Lu2O3 in P-3m1, at 8 GPa / PET-OMat-S (machine-learned potential) / V/N: 12.1 Å³ per atom; vs measured: Lu2O3 (I213) at ambient pressure: volume = 14.02 Å³/atom (diffraction)
Ga6PAs5 in P3m1 / GFN1-xTB (tight binding) / V/N: 23.8 Å³ per atom
CsHgInCl6 in P312 / r²SCAN / V/N: 34.6 Å³ per atom
SnSe2O6 in P21/c / r²SCAN / V/N: 15.0 Å³ per atom
LuSbI6 in C2 / PBEsol+D3(BJ) / V/N: 35.9 Å³ per atom
intermetallic Ti2NbZn3 in P4/mmm / r2SCAN+SOC / V/N: 15.4 Å³ per atom
PbSn4SeTe4 in Cm / GAM (remark: doubtful: it relaxed to a cell whose proportions differ from the given one's by over 8%) / V/N: 38.7 Å³ per atom
FeCuAl in P4/nmm / GGA-PBEsol / V/N: 11.9 Å³ per atom
intermetallic Nb2Mo4IrPt in Pm / PET-OMAD-S (machine-learned potential) / V/N: 15.7 Å³ per atom
TiSn2Se4Te2 in C2/m, at 3 GPa / r2SCAN+D3(BJ) / V/N: 24.8 Å³ per atom
ordered Mg0.6Zn0.4Te in I-4m2, +0.75% uniaxial strain along [001] / LDA / V/N: 30.7 Å³ per atom
barium nickel silicide BaNiSi2 in R3m / HSE06 / V/N: 20.6 Å³ per atom
titanium ruthenium molybdenum nitride Ti2RuMoN4 in P-6m2 / GGA-PBEsol / V/N: 9.6 Å³ per atom
zinc blende gallium(III) arsenide in F-43m, +2.4% uniaxial strain along [111] / r²SCAN / V/N: 23.1 Å³ per atom; vs measured: unstrained GaAs (F-43m): volume = 22.59 Å³/atom (diffraction)
ScZnGaAl in Pmmm / r2SCAN+SOC / V/N: 16.6 Å³ per atom
L10 PtCo / LDA / V/N: 12.6 Å³ per atom; vs measured: volume = 13.34 Å³/atom (diffraction)
cesium sodium selenide CsNaSe in P-6m2 / MS-B86bl / V/N: 38.5 Å³ per atom; vs measured: CsNaSe (P4/nmm): volume = 33.56 Å³/atom (diffraction)
magnesium cadmium zinc sulfide MgCd2ZnS4 in R3m / HSE06 / V/N: 23.4 Å³ per atom
Li2PtSb in F-43m / rev-vdW-DF2 / V/N: 16.2 Å³ per atom
scandium vanadium boride ScVB4 in Immm / GGA-PBEsol / V/N: 8.6 Å³ per atom
Ga2InP2As in I-4m2, at 6 GPa / vdW-DF3-opt2 / V/N: 21.5 Å³ per atom
Pt2ZrHfS6Se2 in Cm / rev-vdW-DF2 / V/N: 21.2 Å³ per atom
Ir2SnGeSe8 in P-1 / optPBE-vdW / V/N: 23.8 Å³ per atom
tin bismuth sulfide SnBi4S7 in P-3m1 / rVV10 / V/N: 26.6 Å³ per atom
intermetallic HfTa2W3 in Cmm2 / LDA / V/N: 16.7 Å³ per atom
intermetallic MnNi3Ga2 in P-3m1, +0.75% biaxial strain in the (0001) plane / r2SCAN+rVV10 / V/N: 12.0 Å³ per atom
ScSeF in P63/mmc / GGA-PBEsol / V/N: 15.5 Å³ per atom
AlGe2Sb in I-42d / HSE06 / V/N: 26.5 Å³ per atom
Zr4GaN2S in P-6m2 / HSE06 / V/N: 15.3 Å³ per atom
Ta2N in P-31m / r²SCAN / V/N: 13.3 Å³ per atom
intermetallic LaScNi4In2 in P-6m2 / HSE06 / V/N: 17.8 Å³ per atom
intermetallic In2AgSn2 in P-3m1 / AM05 / V/N: 25.7 Å³ per atom